Calculated properties

r2SCAN meta-GGA gives C14 MgCo₂ in P6₃/mmc a volume of 13.2 Å³ per atom.
r2SCAN meta-GGA gives Ba4Ga5AlO12Te in I-4 a volume of 20.5 Å³ per atom.
r²SCAN+rVV10 predicts that KAu11Ga20 in P4/mmm has a volume of 19.1 Å³ per atom.
r²SCAN+rVV10 predicts that monoclinic tantalum arsenide (Ta₄As₃) in C2/m has a volume of 19.3 Å³ per atom.
r2SCAN meta-GGA gives monoclinic tantalum selenide (Ta₂Se) in C2/m a volume of 18.4 Å³ per atom. In the lab, Ta2Se (P4/nmm) shows a volume of 18.67 Å³/atom (diffraction).
r2SCAN meta-GGA predicts that trigonal magnesium hafnium silver boride (MgHfAgB₃) in P3̄m1 has a volume of 12.0 Å³ per atom.
r2SCAN meta-GGA predicts that monoclinic cesium gallium oxide (Cs₃GaO₃) in P2₁/c has a volume of 23.7 Å³ per atom.
r²SCAN+rVV10 gives BiTe2S in Cmcm a volume of 27.9 Å³ per atom.